Computed values

[PET-OMat-S (machine-learned potential)] TiTaNb₂Rh₄ (space group Amm2): energy of formation = -0.52 eV/atom
[RPBE] PtAu (space group Imma): volume = 17.2 Å³/atom
[PBE+D3(BJ)] ScSbSe₂Te (space group R3m), +0.8% biaxial strain in the (0001) plane: lattice constant a = 4.010 Å, lattice constant c = 57.36 Å, density = 5.642 g/cm³, mean distance to the nearest neighbour = 2.823 Å, shortest distance from Se to its first shell of neighbours = 2.646 Å, longest distance from Se to its first shell of neighbours = 2.976 Å
[PBE] TaNb₅N₆ (space group Pmm2), +2% uniaxial strain along [100]: lattice constant a = 3.012 Å, lattice constant b = 8.622 Å, lattice constant c = 5.080 Å, density = 9.182 g/cm³, mean distance to the nearest neighbour = 2.223 Å, shortest distance from Ta to its first shell of neighbours = 2.215 Å
[PBEsol] ZnCdBi₄Se₈ (space group C2): density = 7.033 g/cm³, mean distance to the nearest neighbour = 2.670 Å, lattice constant a = 8.242 Å, lattice constant b = 13.66 Å, lattice constant c = 7.949 Å, β of the conventional cell = 119.8 °
[PBEsol] nitratine (NaNO₃), +0.75% shear strain between [0001] and [11-20]: mean distance to the nearest neighbour = 1.485 Å, shortest distance from Na to its first shell of neighbours = 2.395 Å, longest distance from Na to its first shell of neighbours = 2.410 Å
[LDA] Ta₃NbC₄ (space group Pmmm): energy of formation = -0.72 eV/atom
[PBEsol] B3N2P (space group Cm), +1.2% uniaxial strain along [010]: volume = 7.7 Å³/atom
[PET-OMat-S (machine-learned potential)] Cd4SSe2Te (space group P3m1): energy of formation = -0.57 eV/atom
[r2SCAN+rVV10] PtN₆H₁₂O₄ (space group C2/m) (remark: doubtful: the cells may be in different spin or electronic states, so their differences needn't come from the stated change): mean distance from the Pt site to its 6 nearest neighbours = 2.033 Å
[r2SCAN] Ti₂Se₃S, sheet, +3% biaxial strain in its plane: ionization energy = 6.62 eV
[PBEsol] B1 LiCl, -2% biaxial strain in the (001) plane: calculated band gap = 6.36 eV; vs experiment: unstrained LiCl (rock salt, Fm-3m): band gap 9.4 eV (mostly low-temperature values)
[r2SCAN] antifluorite K₂Te, at 1 GPa: volume = 43.0 Å³/atom; vs experiment: K2Te (Fm-3m) at ambient pressure: volume 45.15 Å³/atom (diffraction)
[WC] Y₄Pd₄SiBi (space group P4/m): density of states within about 0.2 eV of the Fermi level = 0.596 states/eV per atom
[GLLB-SC] InSc3O6 (space group Pm): mean electron mass = 0.57 m_e
[PBEsol] CaPbHf₂O₆ (space group P4/mmm): energy of formation = -2.99 eV/atom
[PBEsol] LiLu₂Pt (space group Fm-3m), +1.6% uniaxial strain along [001]: volume = 19.7 Å³/atom
[PET-MAD-S 1.6 (machine-learned potential)] Mg3Ti2O7 (space group Cmc21), -1.2% biaxial strain in the (001) plane: energy relative to the unstrained cell = 2.881 meV/atom, mean in-plane stress, positive in tension = -3.890 GPa
[PET-MAD-S 1.6 (machine-learned potential)] BaCdBiF (space group P4/nmm), +1% uniaxial strain along [001]: lowest optical phonon at the zone centre (negative if imaginary) = 42.76 cm⁻¹
[PBE+D3(BJ)] Mo₂SSe₃ (space group P3m1), +2.4% uniaxial strain along [0001]: mean electron mass = 0.68 m_e
[PBEsol] Sb₄Se₅S, sheet, -0.8% uniaxial strain in its plane, at right angles to a shortest lattice vector: ionization energy = 5.71 eV
[PBEsol] tetragonal TlS (space group I4/mcm) (remark: without LO-TO splitting): top optical phonon = 295 cm-1
[PBEsol] TiSi (space group Cmmm), at 2.5 GPa (remark: without LO-TO splitting): top optical phonon = 375 cm-1
[r2SCAN] K₂BiAsSnS₆ (space group P3): mean electron mass = 0.61 m_e